In the lab, AgGdGe (P-62m) shows a volume of 20.92 Å³/atom (diffraction). According to SevenNet-0 (machine-learned potential), AgGdGe (P-62m) has an average volume per atom of 21.5 Å³/atom. According to r2SCAN, the (100) surface of Si2CSn (Fmm2) (5.5 Å film) has a conduction band minimum below the vacuum level of 4.59 eV. According to rVV10, TeAsI (P2_1/m) has an effective mass of electrons of 0.20 m_e. According to HSE06, a TiLu2MgO6(11-20) slab (R-3) (10.9 Å film) has a computed band gap of 5.00 eV. According to r²SCAN+rVV10, a CrKO2(11-20) slab (P6_3/mmc) (7.6 Å film) (remark: not the ground state) has a computed band gap of 0.77 eV. Experimentally, NbScO4 (P2/c) has a band gap of 4.8 eV (monoclinic wolframite-type, powder, UV-vis diffuse reflectance). At the HSE06 level, wolframite-type NbScO4 shows a computed smallest direct gap of 5.228 eV. According to optPBE-vdW, neutral N_P in Ga4N2PAs (Cm) (32-atom cell) has a mean density of states in a window of roughly ±0.4 eV centred on EF of 0.090 states/eV per atom. At the r2SCAN level, Be2GeSiAsP3 (P1) shows a K0 of 92 GPa. According to SevenNet-0 (machine-learned potential), In3AlSc4Y2N10 (C2) has an E_f of -1.12 eV/atom. At the r2SCAN level, the (11-20) surface of FrCrSe2 (R-3m) (7.7 Å film) shows a valence band maximum below the vacuum level of 3.21 eV. According to optB88-vdW, SnPb2CaTe4 (P2/m) has a computed largest Eg near the Fermi energy of 0.767 eV and a computed occupied-unoccupied gap of 0.767 eV. According to WC, N substituting for O (next to 3 Ga and 1 Ni) in NiGa2O4 (Imma) (1 in 16) (remark: not the ground state) has a net spin magnetization integrated over the cell of 7 μB and a largest local magnetic moment (spin contribution) of 1.555 μB. According to r2SCAN, neutral v_Y (site 1 of 2) in ScYN2 (Pmmm) (24-atom cell) has an average outward relaxation of the first-neighbor shell around the defect of 0.141 Å and a max. displacement of host atoms of 0.166 Å. According to r²SCAN+rVV10, neutral v_Pb in Pb3Zr5P (P6_3/mcm) (36-atom cell) has a mean density of states in a window of roughly ±0.4 eV centred on EF of 0.595 states/eV per atom. At the HSE06 level, a Mo3NbTi2(010) slab (Amm2) (8.7 Å film) (remark: doubtful: it includes the strain energy of another functional's geometry) shows a γ_surf of 2.62 J/m2. According to r²SCAN+SOC, Hf_Nb (site 2 of 4) in MoNb4CN4 (P3m1) (1 in 16) (remark: doubtful: it includes the strain energy of another functional's geometry) has a substitutional energy of -0.22 eV. According to HSE06, N_C in GaMnMoC (P6_3mc) (1 in 8) has a net spin magnetization integrated over the cell of 24.17 μB and a largest local magnetic moment (spin contribution) of 3.594 μB. According to r2SCAN, Ga_Si in MoZr2Si2 (P4/mbm) (1 in 12) has a mean density of states in a window of roughly ±0.4 eV centred on EF of 0.365 states/eV per atom. According to r²SCAN+SOC, a CuHfSc2(110) slab (P4/mmm) (8.9 Å film) has a computed band gap of 0.00 eV. According to r2SCAN, the (101) surface of BaRh2B2 (I4/mmm) (7.3 Å film) has a mean nearest-neighbour distance of 2.289 Å, a film thickness t from the outermost nuclear positions of 5.763 Å and a min. internuclear distance of 2.028 Å. According to PBEsol, NbSmO4 (C2/c) has a largest local magnetic moment (spin contribution) of 4.929 μB. According to HSE06, Zn_Al (site 1 of 2) in Al3Sc4N7 (C2/m) (1 in 9) has a substitutional energy of 4.41 eV. According to HSE12, the (10-10) surface of LaCu3Ge2 (P63/mmc) (10.6 Å film) has a mean density of states in a window of roughly ±0.2 eV centred on EF of 0.374 states/eV per atom. According to PBEsol, In5AlN2As4 (P3m1) has a mean density of states in a window of roughly ±0.4 eV centred on EF of 0.101 states/eV per atom.